DFT results

monoclinic TaInSeCl4 [No. 5] | r2SCAN meta-GGA | mean distance from the In site to its 10 nearest neighbours: 3.491 Å
cubic In4Ni4BiSb3 [No. 215] | HSE03 | computed band gap: 0.00 eV
tetragonal indium phosphide [No. 136] | PET-OMAD-S (machine-learned potential) | bulk modulus: 60 GPa; vs lab value: InP (cubic, F-43m): bulk modulus 71 GPa
cubic CdLu3N [No. 221] | HSE06 hybrid DFT | formation energy: -0.95 eV per atom
Cs3KH4 [Cmmm] | DFT (PBEsol) | formation energy: -0.19 eV per atom
orthorhombic NbWTa2Si4 [No. 25] | r2SCAN+D3(BJ)+SOC | density of states within about 0.2 eV of the Fermi level: 0.419 states/eV per atom
tetragonal Sr2BaBN3 [No. 123] | r2SCANh | computed band gap: 0.87 eV
tetragonal GaB4P4Sb [No. 82] | vdW-DF-cx | computed smallest direct gap: 1.690 eV
MgZnO2 [P-3m1], +1% uniaxial strain along [0001] | r2SCAN meta-GGA | volume: 9.6 Å³ per atom
monoclinic La4N2Te3 [No. 15] | r2SCAN+SOC | formation energy: -1.88 eV per atom
trigonal Ga3AlN3Sb [No. 156] | DFT (PBEsol) | lowest optical phonon at the zone centre (negative if imaginary): 31.48 cm⁻¹
WC-type MoN [P-6m2], +3.6% shear strain between [11-20] and [0001] | r2SCAN meta-GGA | density of states within about 0.2 eV of the Fermi level: 0.545 states/eV per atom | mean Fermi velocity: 6.168 10⁵ m/s | energy relative to the unstrained cell: 4.708 meV/atom | shear stress: 4.451 GPa
orthorhombic MoNi [No. 51] | r2SCAN meta-GGA (remark: doubtful) | mean Fermi velocity: 3.379 10⁵ m/s
SnGe2Si2 [Imm2] | DFT (PBEsol) | transverse speed of sound in a polycrystal: 3.138 km/s | elastic Debye temperature: 360.4 K
Nb4Se3S [P-6m2], at 15 GPa | PET-OMat-S (machine-learned potential) | volume: 16.1 Å³ per atom
cubic MgZrRu4 [No. 216], +3% biaxial strain in (001), no Poisson relaxation | HSE06 hybrid DFT | lowest optical phonon at the zone centre (negative if imaginary): -85.15 cm⁻¹
rhombohedral NaSr2O6I [No. 148] | DFT-LDA (remark: without LO-TO splitting) | highest zone-center phonon: 697 cm⁻¹; vs lab value: NaSr2O6I (P21/c): highest zone-centre phonon 722 cm⁻¹ (powder, Raman)
tetragonal Li2RbPS4 [No. 121] | SOGGA | computed band gap: 2.30 eV
monoclinic In2C3N6 [No. 12] | DFT (PBEsol) | volume: 11.5 Å³ per atom
cubic La3YO [No. 221], at p = 1.5 GPa | MACE-MPA-0 (machine-learned potential) (remark: without LO-TO splitting) | highest zone-center phonon: 273 cm⁻¹
rhombohedral NiWF6 [No. 148] | DFT-LDA | bulk modulus: 83 GPa
Ba2IrCu [R3m], at 0.5 GPa | r2SCAN+D3(BJ) | volume: 33.4 Å³ per atom
tetragonal Hf5Pt3 [No. 115] | PET-MAD-S 1.6 (machine-learned potential) (remark: without LO-TO splitting) | highest zone-center phonon: 225 cm⁻¹
rhombohedral Zn2In3AlO8 [No. 166] | GW (G0W0 from r2SCAN) | computed band gap: 3.43 eV
orthorhombic Ca2MgSbAs [No. 36] | DFT (PBEsol) | computed smallest direct gap: 0.791 eV
rhombohedral Zr2CO [No. 166], +1% [0001] uniaxial strain | DFT (PBEsol) | phonon-limited resistivity at 300 K: 15.1 μΩ cm
tetragonal FrCs2ScF6 [No. 87] | r2SCAN+SOC (remark: doubtful: the cell and its end members may not have kept one structure) | energy of mixing from Fr3ScF6 and Cs3ScF6 in the I4/m structure: 8.102 meV/atom
rock-salt SrO [Fm-3m], -0.8% biaxial strain in the (001) plane | r2SCAN meta-GGA (remark: without LO-TO splitting) | highest zone-center phonon: 231 cm⁻¹; vs lab value: unstrained SrO (Fm-3m): highest zone-centre phonon 227 cm⁻¹ (infrared dielectric response)
cubic LiScAuAl [No. 216] | DFT (PBEsol) | bulk modulus: 100 GPa
PdNb2S4Se2 [C2/m], +0.5% uniaxial strain along [010] | rVV10 (remark: without LO-TO splitting) | highest zone-center phonon: 356 cm⁻¹
cubic SrCaAgBi [No. 216], lattice parameters set to SrCaAgSb values | B3PW91 (remark: doubtful) | computed band gap: 0.52 eV
hexagonal HfWRuC [No. 187] | SevenNet-l3i5 (machine-learned potential) | formation energy: -0.26 eV per atom